Calculated properties

Formula & Symmetry & System & Functional & Remark & Result & measured \\
\hline
hexagonal In2GaAlSe6 & P-6m2, No. 187 & - & MACE-MPA-0+D3(BJ) (machine-learned potential) & without LO-TO splitting & maximum zone-center phonon frequency (no LO-TO splitting) 336 1/cm & - \\
CdZnSSe & P3m1 & -1.2% uniaxial strain along [0001] & Stillinger-Weber (force field) & - & strain-induced change in total energy 1.095 meV per atom; uniaxial stress σ (positive in tension) -1.232 GPa & - \\
trigonal SnSiC2 & P3m1, No. 156 & - & DFT-PBE & doubtful: it includes the strain energy of another functional's geometry & formation energy 0.42 eV atom⁻¹ & - \\
tetragonal Ni3Fe & I4/mmm, No. 139 & - & DFT-PBE & - & total magnetic moment per atom 1.15 μB per atom & Ni3Fe (Pm-3m): saturation moment per atom 1.183 μB (magnetic induction) \\
Hf2CoNiSi2 & R3m & - & PET-OMat-S (machine-learned potential) & - & lowest ω_opt(Γ) (< 0 if imaginary) 100.1 1/cm & - \\
cubic TaMnNiAl & F-43m, No. 216 & - & SevenNet-0 (machine-learned potential) & - & shear modulus (VRH average) 37.80 GPa; Young's modulus (Voigt–Reuss–Hill average) 106.4 GPa; C11 227.2 GPa; C12 174.8 GPa; C44 48.34 GPa; ν (Hill average) 0.408 & - \\
orthorhombic Hg3Sb & Pmmm, No. 47 & - & DFT-r2SCAN & - & volume 26.8 Å^3/atom & - \\
γ-ZrH & - & P = 6 GPa & DFT (LDA) & without LO-TO splitting & maximum zone-center phonon frequency (no LO-TO splitting) 1453 1/cm & - \\
trigonal InGaSb2 & P3m1, No. 156 & +1% biaxial strain parallel to (0001) & WC & - & volume 32.6 Å^3/atom & - \\
hexagonal HfMoN2 & P-6m2, No. 187 & - & rSCAN & - & DOS within ~0.2 eV of EF 0.590 states/eV per atom; average band velocity magnitude at EF 2.685 10⁵ m/s & - \\
α-GeSe & Pnma, No. 62 & - & PET-OMAD-S (machine-learned potential) & doubtful: it includes the strain energy of another functional's geometry & relative energy (rocksalt phase = 0) 10.95 meV per atom & - \\
Al3PAsSb & P3m1 & - & DFT-PBEsol & - & bulk elastic modulus 68 GPa & - \\
monoclinic WVO4 & P21/c, No. 14 & spin-restricted & DFT-PBE & - & DOS within ~0.4 eV of EF 0.592 states/eV per atom & - \\
tetragonal AsGa2AlN4 & P-42m, No. 111 & - & DFT-PBEsol & - & mass density 5.106 g/cm^3; average nearest-neighbor distance 1.949 angstrom; lattice constant a 4.605 angstrom; lattice parameter c 4.561 angstrom; ⟨dNN⟩ (As site, 4-fold coordination) 2.115 angstrom & - \\
monoclinic Al2Zr2O7 & C2/m, No. 12 & P = 8 GPa & rigid-ion Morse (force field) & - & volume 11.3 Å^3/atom & - \\
cubic CsCdF3 & Pm-3m, No. 221 & keeping the CsMgF3 lattice & GW (G0W0@PBE) & - & calculated smallest direct gap 8.846 eV & - \\
hexagonal Ti6AlSiC4 & P-6m2, No. 187 & -2.25% biaxial strain parallel to (0001) & MACE-MPA-0 (machine-learned potential) & - & strain-induced change in total energy 18.29 meV per atom; mean in-plane stress (negative in compression) -10.95 GPa & - \\
rhombohedral InGa4P5 & R3m, No. 160 & P = 1.5 GPa & PBE0 & - & calculated smallest direct gap 2.778 eV & - \\
hexagonal WMoSe2Te2 & P-6m2, No. 187 & (0001)-plane biaxial strain: -2.25%, cell clamped out of plane & PBE+D3(BJ) & - & average nearest-neighbor distance 2.616 angstrom; shortest W nearest-neighbour distance 2.698 angstrom; longest W–neighbour distance in the first coordination sphere 2.698 angstrom & - \\
BAl2As2Sb & P3m1 & - & DFT-PBEsol & - & volume 21.8 Å^3/atom & - \\
tausonite (SrTiO3) & - & +2% biaxial strain parallel to (001) & DFT-PBE & - & average ε∞ 6.270 & unstrained SrTiO3 (Pm-3m): electronic permittivity 6.1 (from refractive index squared) \\
orthorhombic Al4P3As & Amm2, No. 38 & - & DFT-PBE & - & bulk elastic modulus 79 GPa & - \\
cubic perovskite LiBaF3 & - & - & PBEsol+D3(BJ) & - & calculated smallest direct gap 6.590 eV & band gap 9.8 eV \\
monoclinic NbTaGa6 & C2/m, No. 12 & - & PET-MAD-S 1.6 (machine-learned potential) & - & shear modulus (VRH average) 72.42 GPa; Young's modulus (Voigt–Reuss–Hill average) 178.9 GPa & - \\